Simulation summary

* In8Al2P8BiSb (Pm, #6): DFT-PBEsol E_form -0.16 eV atom⁻¹
* NaNbS2 (P-6m2): MACE-MPA-0 (machine-learned potential) E_form -1.23 eV atom⁻¹
* AgScSe2 (P3m1, #156): DFT-PBEsol softest optical mode frequency at q = 0 (negative if unstable) 58.95 cm^-1
* Pd5Cu3 (P4/mmm, #123), on the lattice of Au5Cu3: MACE-MPA-0 (machine-learned potential) bulk modulus K 79 GPa
* SmCoSn (P4/nmm, #129): PET-OMat-S (machine-learned potential) elastic stiffness constant C44 16.74 GPa, Hill-averaged Poisson ratio 0.290, longitudinal acoustic velocity (polycrystalline average) 3.764 km s⁻¹, isotropic aggregate VS 2.046 km s⁻¹, θD from the mean sound velocity 240.2 K
* Sn6H16O4P2 (P-1, #2): rVV10 (remark: doubtful: it relaxed to a cell whose proportions differ from the given one's by over 8%) calculated band gap 1.98 eV
* La2PtAuGa4Al8 (I4/mmm, #139): DFT (r2SCAN) (remark: doubtful) elastic stiffness constant C12 65.44 GPa
* BaPb5O6 (C2/m, #12): hybrid DFT (HSE06) calculated band gap 1.46 eV
* CoB2SnO6 (R-3): hybrid DFT (HSE06) magnetization M 0.30 μ_B/atom; vs measured: saturation moment per atom = 0.213 μB (powder, in a saturating field, 1.8 K, saturation magnetization in fields up to 14 T)
* CsHgN3O6 (R3, #146), -4.5% biaxial strain in the (0001) plane, other dimensions held: DFT (r2SCAN) strain energy Es 18.43 meV/atom, average of the two in-plane principal stresses (tension taken as positive) -4.198 GPa
* HfPd6Al (Amm2): hybrid DFT (HSE06) (remark: doubtful: it includes the strain energy of another functional's geometry) energy difference ΔE with respect to the P4/mmm ordered configuration 10.23 meV/atom
* Ba2SrY3Ag3Sn3 (Imm2, #44): DFT-PBEsol mean atomic volume 28.2 Å³ per atom
* ordered Cd0.5Hg1.5PbSiP4 (C2, #5): DFT-PBEsol mean atomic volume 23.7 Å³ per atom
* HfAuMn (I4mm, #107): DFT (r2SCAN) (remark: not the ground state) electronic density of states near the Fermi level (within about 0.4 eV) 0.498 states/eV per atom, VRH shear modulus G 55.42 GPa, Young's modulus (Voigt–Reuss–Hill average) 145.8 GPa, highest zone-center phonon frequency of the computed cell 205.8 cm^-1, maximum spin magnetic moment on a single atom 3.823 Bohr magnetons, Hill-averaged Poisson ratio 0.315
* SnH3BCl5NSi (P21/m, #11): MACE-MPA-0+D3(BJ) (machine-learned potential) (remark: without LO-TO splitting) top zone-centre optical mode 2032 cm^-1
* SrPtCl6 (R-3m): rVV10 E_form -1.37 eV atom⁻¹
* InB4P2As3 (Imm2): GFN1-xTB (tight binding) (remark: doubtful: it relaxed to a cell whose proportions differ from the given one's by over 8%) mean atomic volume 14.2 Å³ per atom
* titanium monophosphide (Fm-3m, #225): MACE-MPA-0 (machine-learned potential) VRH shear modulus G 89.45 GPa, Young's modulus (Voigt–Reuss–Hill average) 212.5 GPa, elastic stiffness constant C11 308.2 GPa, elastic stiffness constant C12 16.22 GPa, elastic stiffness constant C44 63.72 GPa, Hill-averaged Poisson ratio 0.188
* ordered SrTe0.5Se0.5 (P4/mmm, #123): DFT (LDA) calculated min. direct gap 0.575 eV
* CuAgAl2Te4 (P1, #1), +2% biaxial strain in the (001) plane: hybrid DFT (HSE06) mean atomic volume 30.1 Å³ per atom
* Pb5S2SeTe2 (I4mm): DFT (r2SCAN) (remark: doubtful: two programs disagree under PBEsol) CBM effective mass 0.62 m_e
* YCuZnGa2 (I4mm): OFR2 (remark: doubtful: it includes the strain energy of another functional's geometry) E_form -0.46 eV atom⁻¹
* HfRuGe (P-6m2, #187), on the lattice of NbRuGe: PET-OMAD-S (machine-learned potential) elastic stiffness constant C44 49.03 GPa, Hill-averaged Poisson ratio 0.367, longitudinal acoustic velocity (polycrystalline average) 5.011 km s⁻¹, isotropic aggregate VS 2.299 km s⁻¹, θD from the mean sound velocity 312.2 K
* IrPt (R-3m, #166): PET-OMAD-S (machine-learned potential) θD from the mean sound velocity 351.4 K